Benchmark for CeCuGe (P63/mmc)

### Net moment
| source | value | notes |
|---|---|---|
| AM05 | 0.301 μB/atom | calculated |
| r2SCAN | 0.343 μB/atom | calculated |
| HSE06 | 0.341 μB/atom | calculated |
| PBE | 0.323 μB/atom | calculated |
| PBEsol+SOC | 0.294 μB/atom | calculated |
| PBEsol | 0.311 μB/atom | calculated |
| AM05+SOC | 0.282 μB/atom | calculated |
| expt. | 0.4 μB | saturation moment per atom, powder, 4.2 K, magnetization to 35 T extrapolated to zero field |

### Volume
| source | value | notes |
|---|---|---|
| PBE | 20.71 Å³/atom | calculated |
| PET-OMat-S (machine-learned potential) | 20.59 Å³/atom | calculated |
| AM05 | 19.56 Å³/atom | calculated |
| r2SCAN | 21.17 Å³/atom | calculated |
| HSE06 | 21.53 Å³/atom | calculated |
| PBEsol | 19.64 Å³/atom | calculated |
| expt. | 20.97 Å³/atom | diffraction |
| expt. | 21.28 Å³/atom | diffraction |
| expt. | 21.15 Å³/atom | diffraction |

### Lattice constant c
| source | value | notes |
|---|---|---|
| PBEsol | 7.712 Å | calculated |
| expt. | 7.952 Å | polycrystal, powder X-ray diffraction |